DFT results

| compound | space group | case | observed | theory | remark | result |
|---|---|---|---|---|---|---|
| cubic CoTi(110) surface | Pm-3m, no. 221 | 16.6 Å thin film | - | GGA-PBE | doubtful: it includes the strain energy of another functional's geometry | surface formation energy 1.6 J m-2 |
| CuPt-ordered GaAlAs2 | R3m | (11-20) surface, 6.1 Å film | - | DFT-LDA | - | electron affinity 5.1 eV |
| cubic selenium (Se) | Pm-3m, no. 221 | - | Se (P21/c): volume 29.25 Å³/atom (150 K, diffraction) | GGA-PBEsol | - | volume per atom 22 A^3/atom |
| In3P2As | I-4m2 | neutral As vacancy, 30-atom cell | - | GGA-PBE | - | theoretical widest gap in the density of states around E_F 0.289 eV; theoretical occupied-unoccupied gap 0.000 eV |